At the r²SCAN+D4 level, cubic SbF3 (P2_13, No. 198) shows an enthalpy of formation of -2.44 eV per atom. When SbF3 (orthorhombic, Ama2) is measured, the formation enthalpy is -915.5 kJ/mol (298 K).
At the r²SCAN+U level, triclinic CrAuF6 (P-1, No. 2) shows a maximum magnetic moment on an individual atom of 2.19 μ_B, a magnetization of 0.00 T and a lowest energy among non-FM spin configurations, referenced to FM of -5 meV per magnetic atom.
According to r²SCAN+rVV10, orthorhombic Sr(OH)F·H2O (Pmc2_1, No. 26) has a calculated minimum direct band gap of 5.93 eV.
According to r2SCAN meta-GGA, monoclinic Cu2AsO4Cl (P2_1/m, No. 11) has a maximum magnetic moment on an individual atom of 0.68 μ_B.
At the DFT (PBE) level, monoclinic BiLi3O4 (P2/c, No. 13) shows a cell volume per atom of 10.6 Å3/atom.
At the HSEsol level, hexagonal ScCsCl3 (P6_3/mmc, No. 194) shows a maximum magnetic moment on an individual atom of 0.37 μ_B and a magnetization of 0.00 T.
At the DFT (PBEsol) level, orthorhombic CrO3 (Ama2, No. 40) (compare: mixture) shows a volume calculated with the PBEsol functional of 16.00 Å3/atom and a PBEsol formation enthalpy ΔHf at 0 K of -1.632 eV per atom. As measured, it has a volume of 14.71 Å³/atom (diffraction) and a formation enthalpy of -579.9 kJ/mol (298 K).
At the r2SCAN meta-GGA level, tetragonal AuPd4NiFe2 (P4/mmm, No. 123) (remark: the magnetic order is undecided) shows a magnetic moment of 1.13 μB per atom.
According to r²SCAN+rVV10, monoclinic PtICl (Pc, No. 7) has a magnetic moment of 0.00 μB per atom.
According to r2SCAN meta-GGA, cubic Be15Ni8Nb6 (Fm-3m, No. 225) has an enthalpy of formation of -0.40 eV per atom.
At the r2SCAN meta-GGA level, monoclinic NiP2 shows a density ρ of 4.55 g/cm³, a signed distance to the hull of all other phases (positive above) of 20 meV per atom and a cohesive energy (E_coh) of 4.22 eV per atom. As measured, it has a density of 4.62 g/cm³.
According to r²SCAN+D4, La3Bi5O8Te4 (P4mm) has a magnetic moment of 0.00 μB per atom.
According to r²SCAN+U, orthorhombic V3MgO4 (Pmmm, No. 47) has a magnetic moment of 0.00 μB per atom.
According to r²SCAN+D4, triclinic NbTi2Br6 (P-1, No. 2) (without spin polarization) has a cell volume per atom of 25.8 Å3/atom.
According to r2SCAN meta-GGA, Nd2Zr2O7 (Fd-3m) has an enthalpy of formation of -3.75 eV per atom. Experiment gives it a formation enthalpy of -4122 kJ/mol (298 K).
According to r²SCAN+U, NiMo2O6 (Pnnm) has an enthalpy of formation of -1.84 eV per atom.